{"compound": "alpha-CV2", "system": "at 5 GPa", "method": "DFT-r2SCAN", "cell parameter a [angstrom]": 4.484, "unit-cell parameter b [angstrom]": 5.713, "unit cell dimension c [angstrom]": 4.977, "mass density [g cm⁻³]": 5.934, "mean nearest-neighbor separation [angstrom]": 1.993, "minimum first-shell distance around V [angstrom]": 1.993, "measured": "CV2 (Fe2N type, P63/mmc) at ambient pressure: density = 5750 kg/m³; CV2 (Pbcn): a = 4.57, b = 5.742, c = 5.026 Å (diffraction, on the paper's own axes)"}